First-principles data

r²SCANh gives Zn8HfSn15O40 [Cm] a V/N of 13.0 Å^3/atom.
r²SCAN predicts that cubic BiMn₇O₁₂ has a V/N of 10.3 Å^3/atom.
r²SCAN+rVV10 gives Sc₄IrIn₃ [P4/mmm] a V/N of 20.4 Å^3/atom.
r²SCAN+rVV10 gives Hf4CuSi4 [C2/m] a V/N of 16.2 Å^3/atom. Experimentally, Hf4CuSi4 (C2/m) has a volume of 16.43 Å³/atom (296 K, diffraction).
HSE predicts that zircon-type ScVO4 [I41/amd] has a V/N of 11.7 Å^3/atom. In the lab, it shows a volume of 11.72 Å³/atom (diffraction).
r²SCAN gives AuCd2 [Fm-3m] a V/N of 22.9 Å^3/atom.
r²SCAN predicts that LaB₂C [R-3m] has a V/N of 13.0 Å^3/atom.
HSE06+D3 predicts that CuGa₂AsSe₂ [Cm] has a V/N of 21.6 Å^3/atom.